formula & space group & system & method & remark & result & expt. \\
\hline
MgZn3O4 & P3m1 & +1% equibiaxial strain in (0001) & HSE06@PBE & - & computed direct band gap 2.989 eV & Mg0.25Zn0.75O (alloy, wurtzite, P63mc): band gap = 3.8 eV (film, 300 K, optical absorption) \\
HfZr4AlN6 & Pm & - & MACE-MPA-0 (machine-learned potential) & without LO-TO splitting & top zone-centre optical mode 550 cm-1 & - \\